Simulation summary

## Ag4ZnSi2S7 (Cc)
hybrid DFT (HSE06) results
computed bandgap energy: 2.51 eV

## rhombohedral BiTmO3 (R3c, No. 161)
hybrid DFT (HSE06) results
remark: 4f levels left out
computed bandgap energy: 4.44 eV

## tetragonal AlCd2CuTe4 (I-42m, No. 121)
hybrid DFT (HSE06) results
computed bandgap energy: 1.84 eV

## monoclinic CrNa3F6 (P2_1/c, No. 14)
hybrid DFT (HSE06) results
computed bandgap energy: 6.02 eV

## orthorhombic SbAsS3 (Pnma, No. 62)
HSE06+D3 results
computed bandgap energy: 1.67 eV
measured: SbAsS3 (amorphous): optical gap 1.87 eV (film, 298 K, indirect allowed Tauc fit, after 532 nm laser illumination, optical transmission)

## orthorhombic TiGeO4 (Cmmm, No. 65)
an optimally tuned hybrid with spin-orbit coupling results
computed bandgap energy: 3.33 eV

## Th2S3-type Ti2O3
hybrid DFT (HSE06) results
computed bandgap energy: 0.83 eV
measured: Ti2O3 (corundum, R-3c): band gap 0.1 eV (earlier experiment)

## orthorhombic Sn2TiO6 (Cmmm, No. 65)
hybrid DFT (HSE06) results
computed bandgap energy: 3.33 eV

## triclinic Al3Ga28SbO48 (P1, No. 1)
r2SCANh results
computed bandgap energy: 2.00 eV

## Sc2In4O9 (P-3c1)
r2SCAN+rVV10 results
computed bandgap energy: 3.06 eV

## Sc17OsMo3O36 (P1)
hybrid DFT (HSE06) results
computed bandgap energy: 1.20 eV

## perovskite SnCaO3
r2SCANh results
computed bandgap energy: 4.18 eV
measured: optical gap 4.44 eV (perovskite)

## rhombohedral Sb2TeI (R-3m, No. 166)
hybrid DFT (HSE06) results
remark: without spin-orbit coupling
computed bandgap energy: 0.00 eV

## monoclinic PSBr (P2_1/c, No. 14)
hybrid DFT (HSE06) results
computed bandgap energy: 3.18 eV

## triclinic V8BaO16 (P-1, No. 2)
hybrid DFT (HSE06) results
computed bandgap energy: 1.80 eV

## trigonal NbMg32Bi15O72 (P3, No. 143)
DFT (r2SCAN) results
computed bandgap energy: 1.93 eV

## monoclinic InSbSe (Pm, No. 6)
hybrid DFT (HSE06) results
computed bandgap energy: 1.36 eV

## Ca(SeH)I (P63mc)
hybrid DFT (HSE06) results
computed bandgap energy: 4.53 eV

## rhombohedral Ti7Zn8LaF48 (R-3, No. 148)
r2SCAN0 results
computed bandgap energy: 1.01 eV

## orthorhombic SnTiO4 (Cmmm, No. 65)
DD-RSH-CAM with spin-orbit coupling results
computed bandgap energy: 4.49 eV

## orthorhombic AlSmSrO4 (Cmcm, No. 63)
hybrid DFT (HSE06) results
remark: 4f levels left out
computed bandgap energy: 4.59 eV

## triclinic Cs3O4 (P-1, No. 2)
hybrid DFT (HSE06) results
computed bandgap energy: 0.00 eV

## Sr2BeP2 (Cmc21), start: HSE06
GW (G₀W₀@HSE06) results
computed bandgap energy: 0.74 eV

## monoclinic InGaO3 (C2/m)
hybrid DFT (HSE06) results
computed bandgap energy: 3.44 eV
measured: band gap 3.3 eV (β-Ga2O3 type, approximate)